Calculated properties

Compound, Symmetry, Case, measured, Functional, Remark, Result
rhombohedral In5BN6, #146, -, -, MACE-MPA-0 (machine-learned potential), -, shear modulus (Hill average) 52.45 GPa; Young's modulus (Hill average) 137.3 GPa; elastic constant C11 192.4 GPa; elastic constant C12 86.74 GPa; elastic constant C13 82.12 GPa; elastic constant C33 192.7 GPa
Ge3SSeTe, P3m1, -0.75% biaxial strain in the (11-20) plane, -, DFT-LDA, -, calculated band gap 0.20 eV
hexagonal GaN, -, -, "shear modulus = 118 GPa, Young's modulus = 287 GPa (wurtzite), C11 = 390 GPa (298 K), C12 = 145 GPa (wurtzite), C13 = 106 GPa (wurtzite), C33 = 398 GPa (wurtzite, single crystal, bulk)", GFN1-xTB (tight binding), -, shear modulus (Hill average) 52.84 GPa; Young's modulus (Hill average) 134.1 GPa; elastic constant C11 174.5 GPa; elastic constant C12 63.55 GPa; elastic constant C13 48.49 GPa; elastic constant C33 200.1 GPa
orthorhombic LiLaCdP2, #47, P = 5 GPa, -, DFT-LDA, -, density of states within about 0.2 eV of the Fermi level 0.212 states/eV per atom
monoclinic ordered Hf0.5Zr0.5Cl4, #3, -, -, GLLB-SC, -, calculated smallest direct gap 6.106 eV
hexagonal V4CP2, #189, uniaxially strained by -3% along [11-20], -, PET-OMAD-S (machine-learned potential), doubtful: the cell isn't fully relaxed, volume 11.3 Å³/atom
W2MoS6, P3m1, -1.5% biaxial strain in the (0001) plane, -, r2SCAN+D3(BJ), -, volume 17.5 Å³/atom
RuCoNiSi6, P3m1, +2.25% shear strain between [0001] and [1-100], -, MACE-MPA-0 (machine-learned potential), -, energy relative to the unstrained cell 0.929 meV/atom; shear stress 0.966 GPa
tetragonal SiO2, #119, +0.75% isotropic strain within the (100) plane, -, Vashishta (force field), -, "energy relative to the unstrained cell 0.354 meV/atom; mean in-plane stress, positive in tension 0.358 GPa"
vacancy-ordered double perovskite Cs2PtCl6, #225, uniaxially strained by -0.5% along [111], unstrained Cs2PtCl6 (Fm-3m): optical gap = 2.16 eV (powder), HSE06@PBE, -, calculated band gap 3.40 eV
zinc-blende CdTe, F-43m, -, "shear modulus = 14.2 GPa, Young's modulus = 38.1 GPa (literature aggregate value), C11 = 53.5 GPa (cubic), C12 = 36.1 GPa, C44 = 20.4 GPa (cubic)", DFT (PBE), -, shear modulus (Hill average) 13.36 GPa; Young's modulus (Hill average) 35.61 GPa; elastic constant C11 46.45 GPa; elastic constant C12 30.04 GPa; elastic constant C44 18.52 GPa
SnGeO4, P21/c, +3% biaxial strain in the (001) plane, -, DFT-LDA, -, hole mass (harmonic mean over directions) 3.319 m_e